Simulation summary

| Compound | Symmetry | Case | Method | Remark | Mean atomic volume [Å^3/atom] | measured |
|---|---|---|---|---|---|---|
| KMg4PAs2 | P4/mmm | - | OFR2 | - | 24.0 | - |
| Au₃In₃S₃Te₂Se | Cm, no. 8 | - | DFT-r2SCAN | doubtful: this method may have relaxed the cell to another structure than the given one | 28.9 | - |
| TaSi₃C₄ | Amm2, no. 38 | - | DFT-PBEsol | - | 11.4 | - |
| Nb2Ir2GaBi | I-42d | - | DFT-PBEsol | - | 19.2 | - |
| Ti₅Co₂ | C2/c, no. 15 | pressurized to 10 GPa | DFT-r2SCAN | doubtful: the cell's symmetry or starting geometry may have kept it from a lower structure | 14.2 | - |
| C₂₄H₁₄N₂O₂Se₂ | P2₁/c, no. 14 | - | rVV10 | - | 10.2 | - |
| FeCo₂Pt₄Ni | P2/m, no. 10 | biaxially strained by +1% in the (100) plane | DFT-PBEsol | - | 13.2 | - |
| cubic BaZrO3 | Pm-3m | -3% biaxial strain in the (110) plane | TM | - | 14.3 | unstrained BaZrO3 (Pm-3m): volume = 14.73 Å³/atom (diffraction) |
| AlB2-type CrB₂ | - | -1% axial strain in the [0001] direction | rVV10 | - | 7.7 | unstrained CrB2 (P6/mmm): volume = 7.82 Å³/atom (diffraction) |
| Ag₃HfF₇ | Cm, no. 8 | -1.2% axial strain in the [100] direction | SevenNet-0 (machine-learned potential) | - | 15.8 | - |
| MnNi₂ | Cm, no. 8 | - | optPBE-vdW | - | 11.5 | - |
| Ruddlesden–Popper Sr₃Ti₂O₇ | I4/mmm, no. 139 | biaxially strained by -3% in the (110) plane | PET-OMat-S+D3(BJ) (machine-learned potential) | - | 12.4 | unstrained Sr3Ti2O7 (I4/mmm): volume = 12.92 Å³/atom (diffraction) |
| C₁₆H₄Cl₄N₄ | P1̄, no. 2 | biaxially strained by -0.5% in the (001) plane | rVV10 | - | 12.4 | unstrained C16H4Cl4N4 (P-1): volume = 12.89 Å³/atom (296 K, diffraction) |
| NaSrLaBr₆ | P3, no. 143 | - | DFT-r2SCAN | - | 29.4 | - |
| Ag₃Cd₂AsO₆ | C2/m, no. 12 | - | DFT-r2SCAN | - | 14.1 | - |
| SrAu₃Al₂ | P6/mmm, no. 191 | - | DFT-r2SCAN | - | 20.4 | - |
| HfZrTa4Mo2C6 | Pm | +1.5% biaxial strain in the (010) plane | MACE-MPA-0 (machine-learned potential) | - | 12.7 | - |
| CaRhO₆Br | P312, no. 149 | biaxially strained by -1.2% in the (0001) plane | DFT-PBEsol | - | 12.3 | - |
| V₂PdAu | P4/mmm, no. 123 | - | MS1 | - | 14.3 | - |
| MnFeHfSn₂ | I4̄m2, no. 119 | - | DFT (LDA) | - | 17.5 | - |
| C₁₃H₁₀N₄Te₅ | C2, no. 5 | biaxially strained by +1.5% in the (010) plane | r2SCAN+D3(BJ) | - | 15.0 | - |
| Na₃VTe₄ | I4̄3m, no. 217 | - | DFT-PBEsol | - | 29.3 | - |
| In2GaAs3 | P-4m2 | - | PET-OMAD-S+D3(BJ) (machine-learned potential) | - | 25.5 | - |
| TaGa₂O₄ | Imma, no. 74 | - | SevenNet-0 (machine-learned potential) | doubtful: it relaxed to a cell whose proportions differ from the given one's by over 8% | 15.8 | - |
| α-CdP₂ | - | - | MACE-MPA-0 (machine-learned potential) | - | 23.6 | volume = 23.07 Å³/atom (diffraction) |
| LaScPtFeZn₄ | Amm2, no. 38 | - | DFT-r2SCAN | - | 18.2 | - |
| CdCr₂VO₆ | R3, no. 146 | +2% axial strain in the [112̄0] direction | DFT-PBEsol | - | 10.3 | - |
| SrMgZn₂Ga₂ | P3̄m1, no. 164 | - | DFT-PBEsol | - | 20.3 | - |
| Sn₆H₁₆O₄P₂ | P1̄, no. 2 | - | rVV10 | - | 15.0 | - |
| Zr₆ZnBi₂ | P6̄2m, no. 189 | - | r2SCAN+SOC | - | 22.7 | - |
| Ce2Ir3PdSi4 | P-4m2 | at 7.5 GPa | PET-OMat-S (machine-learned potential) | - | 16.6 | - |
| Ba₂FeNbO₆ | Fm3̄m, no. 225 | - | DFT-r2SCAN | not the ground state | 13.4 | - |